DFT results

Calculations on the zinc hafnium oxide ZnHf2O5 in Cmcm, orthorhombic with SevenNet-l3i5 (machine-learned potential) (remark: without LO-TO splitting) yield a top zone-centre optical mode of 706 cm-1.
With PBEsol, we obtain for the titanium niobium nitride Ti3NbN4 in Pm-3m, cubic (remark: without LO-TO splitting) a top zone-centre optical mode of 583 cm-1.
With PBE, we obtain for Si in C2/m (remark: without LO-TO splitting) a top zone-centre optical mode of 525 cm-1. Experimentally, Si (Fd-3m) has a highest zone-centre phonon of 520 cm⁻¹ (Raman scattering).
Calculations on Ge3C in P3m1 with PBE (remark: without LO-TO splitting) yield a top zone-centre optical mode of 595 cm-1.
With PET-OMat-S (machine-learned potential), we obtain for B2 NiMn in Pm-3m (+2% biaxial strain in the (001) plane) (remark: without LO-TO splitting) a top zone-centre optical mode of 238 cm-1.
With PBE, we obtain for cubic perovskite CsCdF3 in Pm-3m (+3.6% shear strain between [001] and [110]) (remark: without LO-TO splitting) a top zone-centre optical mode of 338 cm-1.
Calculations on PbMnI4 in R-3m (on the lattice of PbCdI4) with PBE+D3(BJ) (remark: without LO-TO splitting) yield a top zone-centre optical mode of 157 cm-1.
Calculations on the indium tungsten oxide In2WO6 in P4_2/mnm, tetragonal (-2% biaxial strain in the (001) plane) with PET-MAD-S 1.6 (machine-learned potential) (remark: without LO-TO splitting) yield a top zone-centre optical mode of 875 cm-1.
With PBE, we obtain for CuAu-type In0.5Ga0.5As (+1.5% biaxial strain in the (001) plane, other dimensions held) (remark: without LO-TO splitting) a top zone-centre optical mode of 213 cm-1.
Calculations on the potassium zinc phosphide K4ZnP2 in R-3m, rhombohedral (+3% biaxial strain in the (0001) plane) with PBEsol (remark: without LO-TO splitting) yield a top zone-centre optical mode of 413 cm-1. Measurements on unstrained K4ZnP2 (R-3m) find a highest zone-centre phonon of 415 cm⁻¹ (powder, far-infrared absorption).
With r2SCAN, we obtain for a free-standing 2D crystal of AsSbI6 (remark: without LO-TO splitting) a top zone-centre optical mode of 194 cm-1.
Calculations on ordered W0.25Mo0.75S1.25Se0.75 in Pm, monoclinic (+6.75% shear strain between [010] and [001]) with PET-OMat-S+D3(BJ) (machine-learned potential) (remark: without LO-TO splitting) yield a top zone-centre optical mode of 445 cm-1.
Calculations on calcite-type magnesium carbonate (+1% biaxial strain in the (0001) plane) with PBE (remark: without LO-TO splitting) yield a top zone-centre optical mode of 1406 cm-1. Experimentally, unstrained MgCO3 (R-3c) has a highest zone-centre phonon of 1446 cm⁻¹ (single crystal, Raman).
Calculations on rocksalt zirconium nitride (+0.8% biaxial strain in the (001) plane) with PBEsol (remark: without LO-TO splitting) yield a top zone-centre optical mode of 507 cm-1.
Calculations on AgSbOS in P3m1, trigonal with MACE-MPA-0 (machine-learned potential) (remark: without LO-TO splitting) yield a top zone-centre optical mode of 730 cm-1.
Calculations on In3P2Sb in P3m1, trigonal with PBEsol (remark: without LO-TO splitting) yield a top zone-centre optical mode of 316 cm-1. When In3P2Sb (alloy, F-43m) is measured, the highest zone-centre phonon is 295 cm⁻¹ (film, room-temperature Raman scattering).